When Rb2NaNbSe4 [I-42m] is calculated with MS1, the electron effective mass is 0.90 m_e.
When fcc palladium (+1.6% (110) biaxial strain, out-of-plane dimension fixed) is calculated with WC, the density of states within about 0.2 eV of the Fermi level is 2.371 states/eV per atom, the mean Fermi velocity is 2.782 10⁵ m/s, the Drude plasma energy (mean over directions) is 7.056 eV and the resistivity times mean free path, ρλ (mean over directions) is 4.304 10⁻¹⁶ Ω m². Experiment gives unstrained Pd (Fm-3m) a plasma energy of 6.5 eV (crystalline, Drude fit).
We ran DFT-r2SCAN on Ti4Fe [I4/m, tetragonal] (at 3 GPa) and found that its density of states within about 0.2 eV of the Fermi level is 1.186 states/eV per atom.
We ran DFT-r2SCAN on LuSb2O4Cl [P4/mmm] and found that its lattice constant a is 3.743 Å, its lattice constant c is 8.742 Å, its density is 7.021 g/cm³ and its mean distance to the nearest neighbour is 2.312 Å.
We ran optB86b-vdW on WPd3 [I4/mmm, tetragonal] (at 5 GPa) and found that its density of states within about 0.2 eV of the Fermi level is 0.662 states/eV per atom and its mean Fermi velocity is 3.909 10⁵ m/s.
We ran DFT-PBEsol on CaZn3O4 [P-43m, cubic] and found that its calculated smallest direct gap is 1.455 eV.
We ran DFT (LDA) on Mg4GeSe5 [I4/m, tetragonal] (+1.5% (001) biaxial strain) and found that its energy relative to the unstrained cell is 4.205 meV/atom and its mean in-plane stress, positive in tension is 2.233 GPa.
When C49 zirconium disilicide (-1% (001) biaxial strain) is calculated with DFT-PBEsol, the volume is 16 Å³/atom. In experiments on unstrained ZrSi2 (Cmcm), the volume is 16.79 Å³/atom (diffraction).
When VRuPtAu [Pmmm, orthorhombic] is calculated with AM05, the magnetic moment is 0.1 μB/atom.
We ran DFT-r2SCAN on MgYCo4 [F-43m, cubic] (remark: without LO-TO splitting) and found that its highest zone-center phonon is 275 cm-1.
We ran DFT-HSE06 on Pb5C4Ge [I-4m2, tetragonal] (-0.5% (001) biaxial strain) and found that its density of states within about 0.2 eV of the Fermi level is 0.115 states/eV per atom, its energy relative to the unstrained cell is 0.403 meV/atom and its mean in-plane stress, positive in tension is -0.632 GPa.
We ran DFT-HSE06 on CuIn2SnBi [P3m1, trigonal] and found that its formation energy is 0.1 eV/atom.
We ran Stillinger-Weber (force field) on Hg6S5Te [P3m1, trigonal] (remark: without LO-TO splitting) and found that its highest zone-center phonon is 345 cm-1.
When FeCo4 [R-3m, rhombohedral] is calculated with DFT-HSE06, the calculated band gap is 0.0 eV.
When CaRh2TlSi [I4mm, tetragonal] (at 5 GPa) is calculated with SevenNet-0 (machine-learned potential), the lowest optical phonon at the zone centre (negative if imaginary) is 80.15 cm⁻¹.
When BaBi2Se4 [R-3m] is calculated with rVV10, the bulk modulus is 39 GPa.
When EuInAlGe2 [P3m1] is calculated with DFT-PBEsol (remark: doubtful), the density of states within about 0.2 eV of the Fermi level is 0.774 states/eV per atom.
We ran DFT (LDA) on AlNiCu4 [P4/mmm, tetragonal] (remark: doubtful: it relaxed to a cell whose proportions differ from the given one's by over 8%) and found that its density of states within about 0.2 eV of the Fermi level is 0.444 states/eV per atom.
When Sc3Ru2Si [P4/mmm, tetragonal] is calculated with optB88-vdW, the density of states within about 0.2 eV of the Fermi level is 0.378 states/eV per atom.
When LaCo2Al [R-3m, rhombohedral] (cell parameters taken from LaPd2Al) is calculated with DFT-PBEsol (remark: without LO-TO splitting), the highest zone-center phonon is 309 cm-1.
We ran DFT-HSE06 on In2Ga2Sb3As [P4mm, tetragonal] and found that its volume is 25 Å³/atom.
We ran DFT-PBEsol on Na2ScO6Br [R-3, rhombohedral] and found that its lowest optical phonon at the zone centre (negative if imaginary) is 88.31 cm⁻¹.
We ran DFT-PBEsol on Li3NbO4 [I4/mmm] (at 6 GPa) and found that its lowest optical phonon at the zone centre (negative if imaginary) is 17.48 cm⁻¹.
When CsVOBrCl3 [P1] (-1% biaxial strain in the (100) plane) is calculated with DFT-PBEsol (remark: doubtful), the mean electronic relative permittivity is 3.812 and the long-wavelength refractive index (mean over directions) is 1.952.
When CaMnSe2O8 [C2/m, monoclinic] is calculated with DFT-HSE06, the mean distance from the Se site to its 4 nearest neighbours is 1.637 Å.
We ran r²SCAN+D4 on InGa3Te2Se2 [R3m, rhombohedral] (+0.5% (0001) biaxial strain) and found that its energy relative to the unstrained cell is 0.416 meV/atom and its mean in-plane stress, positive in tension is 0.459 GPa.
When Ca3SeC3 [P-6m2] is calculated with DFT-HSE06, the lattice constant a is 4.079 Å, the lattice constant c is 9.241 Å, the density is 2.933 g/cm³, the mean distance to the nearest neighbour is 2.124 Å, the shortest distance from Se to its first shell of neighbours is 2.965 Å and the longest distance from Se to its first shell of neighbours is 2.965 Å.
We ran rVV10 on orthorhombic antimony triselenide [Pnma, orthorhombic] (-3% (010) biaxial strain) and found that its mean in-plane stress, positive in tension is -1.586 GPa.
We ran DFT-r2SCAN on Mg3Y6Cu2Ni [Cmmm, orthorhombic] (remark: without LO-TO splitting) and found that its highest zone-center phonon is 222 cm-1.
When Sr3Hf2PbO9 [P-3m1, trigonal] is calculated with SevenNet-l3i5 (machine-learned potential), the lowest optical phonon at the zone centre (negative if imaginary) is -132.8 cm⁻¹.
We ran PET-OMat-S+D3(BJ) (machine-learned potential) on CH3Cl [Cmc21, orthorhombic] (at 6 GPa) and found that its lowest optical phonon at the zone centre (negative if imaginary) is 115.1 cm⁻¹.
We ran DFT-r2SCAN on Ag2TlPO4 [I-42m, tetragonal] and found that its hole mass (harmonic mean over directions) is 1.385 m_e.